GGA-PBEsol run on ZrSi2C3 (space group Imm2) (remark: without LO-TO splitting) finished: highest-frequency Γ mode without LO–TO splitting = 790 cm-1
r²SCAN run on SnSr6S8 (space group Fm-3m), cell parameters taken from Ca6SnS8 finished: ε_s = 9.0
r²SCAN run on Ca2Cs2SbAs (space group P4mm) finished: ε_s = 10.9
HSE run on Li2GeMoN4 (space group I-4) finished: min. optical phonon freq. at Γ (imag. as negative) = 248.9 cm-1
mBJ run on smithsonite (zinc(II) carbonate), biaxially strained by -1% in the (11-20) plane finished: calculated min. direct gap = 6.747 eV
HSE run on MgHfIrZn (space group F-43m) finished: elastic stiffness c44 = 83.84 GPa, Poisson's ratio ν_H in the Hill approximation = 0.333, aggregate compressional wave velocity V_P = 4.300 km/s, isotropic aggregate V_S = 2.150 km/s, Debye temperature Θ_D from the average sound velocity = 281.4 K
HSE run on CoBaAsO6 (space group P312), cell parameters taken from BaRhAsO6 finished: average nearest-neighbour interatomic distance = 1.946 angstrom, mean bond length between the Co site and its 6 nearest neighbours = 1.869 angstrom
GGA-PBEsol run on Ir6Zr2HfSc3 (space group C2/m) finished: aggregate compressional wave velocity V_P = 4.659 km/s, isotropic aggregate V_S = 2.312 km/s, Debye temperature Θ_D from the average sound velocity = 301.8 K
GGA-PBEsol run on ScYC (space group P2/m) (remark: without LO-TO splitting) finished: highest-frequency Γ mode without LO–TO splitting = 536 cm-1
GGA-PBEsol run on Ti3Ge (space group Pm-3n) finished: atomic volume = 15.5 A^3/atom
HSE run on BaNiO3 (barium nickel trioxide) (space group P63mc), +0.8% strain applied along the [1-100] axis finished: calculated min. direct gap = 3.204 eV
DFT-LDA run on ordered Cd0.25Hg0.75O (space group Pm), biaxially strained by +2% in the (010) plane finished: energy relative to the unstrained structure = 4.978 meV atom⁻¹, mean in-plane stress (negative in compression) = 2.482 GPa
mTASK run on CdGeSeTe (space group P3m1) finished: electronic DOS in a window of about ±0.2 eV centered on the Fermi energy = 0.286 states/eV per atom
r²SCAN run on IrVSi (space group F-43m) (remark: without LO-TO splitting) finished: highest-frequency Γ mode without LO–TO splitting = 320 cm-1
GGA-PBEsol run on Cd3BeSTe3 (space group P3m1) finished: calculated electronic band gap = 0.43 eV
optB88-vdW run on Y2La3Si2O12 (space group C2/m) (remark: doubtful: it includes the strain energy of another functional's geometry) finished: formation energy from the elements = -3.44 eV per atom
GGA-PBEsol run on ZnInYLa (space group F-43m) finished: formation energy from the elements = -0.41 eV per atom
MACE-MPA-0 (machine-learned potential) run on Ag3AuO2 (space group R-3m) finished: formation energy from the elements = -0.17 eV per atom
DFT-LDA run on PtMn2B2 (space group Cmmm) finished: net magnetization = 1.00 Bohr magnetons per atom
GGA-PBEsol run on LaZrBiO6 (space group P312) (remark: without LO-TO splitting) finished: highest-frequency Γ mode without LO–TO splitting = 615 cm-1
PBEsol+DMFT run on SnNi5Sb (space group P4/mmm) finished: calculated electronic band gap = 0.00 eV
DFT-LDA run on ScBi2AsSe4Te2 (space group Cm) (remark: doubtful: it includes the strain energy of another functional's geometry) finished: formation energy from the elements = -0.50 eV per atom
DFT-LDA run on zinc-blende GaSb (space group F-43m), at 4.5 GPa finished: calculated min. direct gap = 0.593 eV; vs experiment: GaSb (zincblende, F-43m) at ambient pressure: band gap 0.81 eV (4 K)
SG4 run on Rb2Cs2OAt2 (space group I4/mmm) finished: elastic stiffness c33 = 14.51 GPa, elastic stiffness c44 = 1.35 GPa, Poisson's ratio ν_H in the Hill approximation = 0.307
HISS run on ZnBeGe2Sb3P (space group P1) finished: calculated electronic band gap = 0.90 eV
r2SCAN+rVV10 run on Sn7InNi4 (space group Amm2) finished: atomic volume = 18.4 A^3/atom
HSE run on ZnSrBaSb2 (space group Cmc21) finished: calculated min. direct gap = 1.004 eV, harmonic mean of the directional hole effective masses = 0.231 m₀
GGA-PBEsol run on CsKPdH2 (space group I4mm) finished: harmonic mean of the directional hole effective masses = 1.794 m₀, G_Hill = 5.93 GPa, E_VRH = 15.70 GPa, elastic stiffness c11 = 28.39 GPa, elastic stiffness c12 = 13.65 GPa
HSE run on AlNaAsH (space group P63mc), P = 6 GPa (remark: without LO-TO splitting) finished: highest-frequency Γ mode without LO–TO splitting = 1769 cm-1
HSE run on Pt2TiMgSr (space group I-4m2) finished: formation energy from the elements = -0.79 eV per atom
GGA-PBEsol run on WScAcO6 (space group P312) finished: effective mass of electrons = 2.14 m₀
r²SCAN run on D019 Ir3Mo, biaxially strained by +1.2% in the (11-20) plane (remark: without LO-TO splitting) finished: highest-frequency Γ mode without LO–TO splitting = 206 cm-1